HSE06 hybrid DFT predicts that ThTi2O6 (thorium titanate) (space group C2/m) has a heat of formation of -3.49 eV/atom. Experiment gives it a formation enthalpy of -3097 kJ/mol (298 K, oxide melt drop solution calorimetry).
r2SCAN meta-GGA gives the (20-1) surface of Ag3GeO4 (space group C2) a surface energy per unit area of 0.56 J m-2.
r2SCAN meta-GGA gives Mg2Cd2Te3Se (space group C2) a heat of formation of -0.88 eV/atom.
r2SCAN meta-GGA predicts that the (11-22) surface of Ti6ON (space group P-31c) has a surface energy per unit area of 2.01 J m-2.
RPBE gives the (131) surface of MnNi5 (space group Cmmm) an E_ads(O) from RPBE of -0.052 eV.
r2SCAN meta-GGA gives a neutral O vacancy in Sr2AlSbO6 (space group Fm-3m) (O-rich) a ΔEf of 4.24 eV.
r2SCAN meta-GGA predicts that ZrTa3N6 (space group P21/m) has a shear modulus μ of 150 GPa and an elastic modulus of 386 GPa.
r2SCAN meta-GGA gives Sc3ZrN4 (space group Pm-3m) a heat of formation of -2.17 eV/atom.
r2SCAN meta-GGA predicts that CuPd5Se8 (space group F-43m) has a heat of formation of -0.32 eV/atom.
the Bethe-Salpeter equation (on r2SCAN's bands) gives KNaTeO3 (space group P-3) (gap: HSE06) an Eb^BSE (lowest singlet exciton) of 1.628 eV, an E(first bright exciton) − E(S1) of 0.000 meV, an energy of the first non-dark singlet exciton relative to the lowest singlet of 0.000 meV, a total oscillator strength per unit volume of the lowest-energy bright exciton of 1.16 per nm³, an oscillator strength of the first bright exciton along its strongest polarization direction of 1.7 per nm³ and an exciton singlet–triplet splitting of 846.8 meV.
r2SCAN meta-GGA gives the (101) surface of ScSnO (space group P4/nmm) a work function Φ of 4.09 eV.
r2SCAN+rVV10 predicts that ZnAlSbTe (space group Pmn21) has a ρ_calc of 4.95 g/cm^3, a decomposition energy (negative if stable) of 9 meV atom⁻¹ and a cohesive energy Ec of 3.04 eV/atom.
r2SCAN meta-GGA predicts that the (130) surface of Zr4GaN2 (space group Cmcm) (remark: on (130), next to Ga and Zr) has an EFS(H2 dissociation, adjacent fragments, r²SCAN) of -1.05 eV.
r2SCAN+rVV10 predicts that the (02-21) surface of Rb2Cd3SnP4 (space group P-3m1) has a semilocal ionization energy of 3.59 eV and a depth of the conduction band minimum below the vacuum level in semilocal DFT of 3.00 eV.
the study of a defect (r2SCAN, against HSE06's band edges) predicts that phosphorus in an interstitial position in Cu4Sn7S16 (space group R3m) has a ΔEf of the defect at midgap under optimal growth conditions for its formation of 2.56 eV and an interstitial formation energy at mid-gap (elemental reference) of 2.45 eV.
r2SCAN+rVV10 predicts that InAsS3 (space group Cmc21) has a ρ_calc of 4.36 g/cm^3, a decomposition energy (negative if stable) of 38 meV atom⁻¹ and a cohesive energy Ec of 3.41 eV/atom.